DFT results

formula & space group & case & method & cell volume per atom [A^3/atom] & observed \\
\hline
RbKH$_{2}$ & No. 123 & - & PET-OMAD-S (machine-learned potential) & 24 & - \\
Pt & No. 225 & - & BLYP & 17 & volume 15.09 Å³/atom (diffraction) \\
cubic perovskite KTaO$_{3}$ & - & under an applied pressure of 6 GPa & PBEsol & 12 & KTaO3 (Pm-3m) at ambient pressure: volume 12.69 Å³/atom (298 K, diffraction) \\
α-alane (AlH$_{3}$) & - & - & PBE & 9 & AlH3 (Pnnm): volume 9.52 Å³/atom (293 K, diffraction) \\